* AuCu3-type YTl₃ (No. 221): PBEsol+U average volume per atom 25.5 Å^3/atom [experiment: volume = 25.63 Å³/atom (diffraction)]
* intermetallic W₅Mo₇ (No. 10), (001) in-plane biaxial strain of -2%: DFT (PBEsol) 589 nm reflectivity 60.25 %, optical constant k at λ = 589 nm 3.905, n(193 nm) 1.101, optical constant k at λ = 193 nm 3.487
* Ag₄TeF₂ (No. 139): HLE17 harmonic mean of the directional hole effective masses 1.318 mₑ
* Fr₄Mg₂TeSe₃ (No. 8): PET-MAD-S 1.6 (machine-learned potential) average volume per atom 40.6 Å^3/atom
* ScIn₃S₆ (scandium indium sulfide) (No. 155), R32 ordering, 38% unlike pairs: PET-MAD-S 1.6 (machine-learned potential) energy per atom referenced to the R3 atomic arrangement -5.793 meV atom⁻¹
* Y2Ag2MgGa2 (P-1), P-1 order: HSE06 hybrid DFT (remark: doubtful: it includes the strain energy of another functional's geometry) energy per atom referenced to the C2/m atomic arrangement 33.56 meV atom⁻¹
* TaNbO₅ (tantalum niobium oxide) (No. 6), at 2.5 GPa: WC theoretical band-gap energy 1.81 eV
* Bi₄SeSTe₄ (No. 6): rev-vdW-DF2 electron band mass 0.22 mₑ